Simulation summary

HISS gives triclinic WNb2 [#2] (on the lattice of WMo2) an average DOS within approximately ±0.2 eV of the Fermi level of 0.694 states/eV per atom.
rMS-RPBEl gives hexagonal cobalt carbodiimide (CoCN2) [#194] (-3% biaxial strain in the (0001) plane, other dimensions held) an average DOS within approximately ±0.2 eV of the Fermi level of 0.321 states/eV per atom, a ΔE vs. the undeformed cell of 15.76 meV/atom and an average in-plane normal stress (+ tensile, − compressive) of -9.210 GPa.
HSE12+SOC predicts that hexagonal Ti3ZrC4 [#187] has an average DOS within approximately ±0.2 eV of the Fermi level of 0.118 states/eV per atom.
PBEsol gives cubic YZr3N4 [#221] an average DOS within approximately ±0.2 eV of the Fermi level of 0.289 states/eV per atom, a Voigt–Reuss–Hill shear modulus of 163.1 GPa, a Young's modulus E in the Hill approximation of 400.1 GPa, a c11 of 520.9 GPa, a c12 of 105.3 GPa and a c44 of 138.6 GPa.
TM gives Ti3Al [Pmmn] an average DOS within approximately ±0.2 eV of the Fermi level of 0.903 states/eV per atom.
r²SCAN+SOC predicts that tetragonal NbMoSi4 [#123] has an average DOS within approximately ±0.2 eV of the Fermi level of 0.228 states/eV per atom.
HSE06 predicts that tetragonal Ir4Ga3Ge [#123] has an average DOS within approximately ±0.2 eV of the Fermi level of 0.394 states/eV per atom.
LDA gives monoclinic TiPtSTe3 [#6] an average DOS within approximately ±0.2 eV of the Fermi level of 0.216 states/eV per atom.
PBEsol+SOC gives tetragonal PtIr2CuAl4 [#99] an average DOS within approximately ±0.2 eV of the Fermi level of 0.288 states/eV per atom.
r²SCAN+SOC gives tetragonal Rh3Sn [#139] an average DOS within approximately ±0.2 eV of the Fermi level of 1.266 states/eV per atom and a ⟨vF⟩ of 2.025 10⁵ m/s.
r2SCAN gives monoclinic Pd3PtGe4 [#6] an average DOS within approximately ±0.2 eV of the Fermi level of 0.250 states/eV per atom.
LDA (VWN) gives RhPtAs [F-43m] an average DOS within approximately ±0.2 eV of the Fermi level of 0.778 states/eV per atom and a ⟨vF⟩ of 3.062 10⁵ m/s.
r²SCAN+SOC gives rhombohedral La2AsTe [#166] (-1% biaxial strain in the (11-20) plane) an average DOS within approximately ±0.2 eV of the Fermi level of 0.435 states/eV per atom, a ⟨vF⟩ of 5.481 10⁵ m/s, a ΔE vs. the undeformed cell of 2.393 meV/atom and an average in-plane normal stress (+ tensile, − compressive) of -1.217 GPa.
HSE06 predicts that kotulskite (palladium monotelluride) [#194] has an average DOS within approximately ±0.2 eV of the Fermi level of 0.430 states/eV per atom and a ⟨vF⟩ of 6.941 10⁵ m/s.
HSE06 predicts that tetragonal BaAg2As2 [#139] (on the lattice of BaAg2Si2) has an average DOS within approximately ±0.2 eV of the Fermi level of 0.160 states/eV per atom.
r2SCAN gives tetragonal manganese distannide (MnSn2) [#123] (remark: not the ground state) an average DOS within approximately ±0.2 eV of the Fermi level of 0.494 states/eV per atom, a ⟨vF⟩ of 7.528 10⁵ m/s, a spin polarisation of the electronic states near the Fermi level of -15.28 % and a maximum atom-resolved spin moment of 3.994 μB. Measurements on MnSn2 (I4/mcm) find an ordered moment of 2.33 μB (for Mn, neutron diffraction).